DFT results

| Crystal | Symmetry | Theory | Remark | Heat of formation [eV/atom] | observed |
|---|---|---|---|---|---|
| PbGe2Si5 | I-42m | PET-OMAD-S (machine-learned potential) | - | 0.14 | - |
| ordered Ga0.6Al0.4P0.4Sb0.6 | #160 | SCAN+rVV10 | - | -0.29 | - |
| Ta2CN | Amm2 | DFT-PBEsol | - | -0.80 | - |
| ordered Rb1.5Na1.5As | #166 | OFR2 | - | -0.36 | - |
| YBiOS2 | #46 | SevenNet-0 (machine-learned potential) | - | -1.59 | - |
| Ba4GeS5 | I4 | PET-MAD-S 1.6 (machine-learned potential) | - | -1.98 | - |
| Cs2RbZn3H9 | #166 | MACE-MPA-0 (machine-learned potential) | - | -0.08 | - |
| ZnGa2SeS3 | Cm | r²SCAN+D4 | - | -0.90 | - |
| D019 Ni3Sn | - | SOGGA | - | -0.27 | formation enthalpy -93.8 kJ/mol |
| IrCuGaAl | #67 | optB88-vdW | - | -0.50 | - |
| Mo5Ir | #65 | r²SCAN+SOC | - | 0.08 | - |
| HgAs2S4 | C2/m | DFT-r2SCAN | - | -0.14 | - |
| Tl2GeSeTe | #11 | vdW-DF-cx | doubtful: it includes the strain energy of another functional's geometry | -0.26 | - |
| Hf3SnH | #221 | r²SCAN+SOC | - | -0.35 | - |
| magnesium antimonate (MgSb2O6) | #162 | RPA@r²SCAN | - | -1.91 | MgSb2O6 (P42/mnm): formation enthalpy -1733 kJ/mol (at 298 K, from the Gibbs energy and entropy) |
| Zn5Pb | R32 | DFT-PBEsol | - | 0.17 | - |